ThPd2Si2, (100) film, about 10 Å thick, with Ni for the outermost Pd; r2SCAN; work function: 3.91 eV
AuSn2(111) slab (No. 225), 11.6 Å thick film; revPBE; work function: 3.84 eV
NbS (niobium(II) sulfide) (No. 187), (11-20) surface, 8.2 Å thick film; PBEsol; work function: 4.08 eV
CrNiTe2, (11-20)-oriented film, slab thickness of about 8 Å; PBEsol; work function: 4.66 eV
Pt2GeSi(100) slab (No. 31), 7.3 Å thick film; LDA; work function: 4.94 eV
CuTe (cupric telluride), nanosheet; r2SCAN; work function: 4.71 eV
AlGaTe2, Pb substituting for Ga in a sheet, 12.5% Pb; LDA; work function: 4.45 eV
ScAu2In, (110)-oriented film, ~7 Å thick, outermost Au replaced by Li; r2SCAN; work function: 3.83 eV
TiCoNi2Al2 (P3m1), (11-20) surface, 8.2 Å film; vdW-DF2; work function: 4.34 eV
MnCoB2(100) slab (No. 31), 9.0 Å thick film; PBEsol; work function: 5.09 eV
Al3Ni(111) slab (No. 221), 13.3 Å thick film; PBE; work function: 4.01 eV
delta′-Ti2N (I41/amd), (001) surface, 4.4 Å film; optB86b-vdW; work function: 3.47 eV
B2 ruthenium monosilicide(110) slab, 12.3 Å thick film; LDA; work function: 5.24 eV
W (Im-3m), (111) surface, 16.4 Å film; r2SCAN+rVV10; work function: 4.35 eV; vs experiment: work function = 4.6 eV ((111) face, clean substrate before CO adsorption)
PtNiSi2(110) slab (No. 99), 9.2 Å thick film; RPBE; work function: 4.68 eV
corundum-type dititanium trioxide(0001) slab, 7.0 Å thick film; LDA; work function: 2.75 eV; vs experiment: Ti2O3 (R-3c): work function = 3.9 eV (single crystal, (10-12) face, UHV cleaved)
TiSnS4 (No. 10), nanosheet, 2L; LDA (remark: doubtful); work function: 6.53 eV
B20 nickel monosilicide(001) slab, 8.9 Å thick film; PBEsol; work function: 4.80 eV; vs experiment: NiSi (Pnma): work function = 4.82 eV
CoFe, (001)-oriented film, thickness ≈ 8 Å, indexed as {110} in the underlying cubic cell, Ru substituted for the outermost Fe; PBEsol; work function: 5.45 eV
TiAl (C2/m), (010) surface, 7.3 Å film; PBE; work function: 3.10 eV
TiSe (titanium(II) selenide) (No. 194), (10-10) surface, 11.6 Å thick film; rev-vdW-DF2; work function: 4.15 eV
Mg2Sb3 (P-3m1), (11-20) surface, 7.2 Å film; r2SCAN; work function: 4.60 eV
NiCu2Al(110) slab (No. 216), 4.0 Å thick film; r2SCAN; work function: 4.68 eV
CrFeTe2(10-10) slab (No. 164), 13.9 Å thick film; PBEsol; work function: 4.59 eV
TaWSi4 (C2/m), (100) surface, 4.0 Å film; PBE; work function: 4.52 eV
Hf4AgIn(100) slab (No. 12), 5.8 Å thick film; rSCAN; work function: 3.93 eV
TiPtSi2(100) slab (No. 31), 8.0 Å thick film; PBEsol; work function: 4.45 eV
Li3Ga2(0001) slab (No. 166), 18.4 Å thick film; r2SCAN+D3(BJ); work function: 4.42 eV
Ru2FeSn (Fm-3m), (110) surface, 4.3 Å film; r2SCAN (remark: doubtful); work function: 4.57 eV
Ag (metallic silver), (111) surface, 12.0 Å thick film; RPBE; work function: 4.28 eV; vs experiment: work function = 4.6 eV (fcc, (111) face, 300 K, UPS secondary electron cutoff)
SrZrAl2Ge2 (Imm2), (010) surface, 8.5 Å film; PBE; work function: 3.51 eV
PdP2 (C2/c), (001) surface, 12.4 Å film; PBEsol; work function: 5.05 eV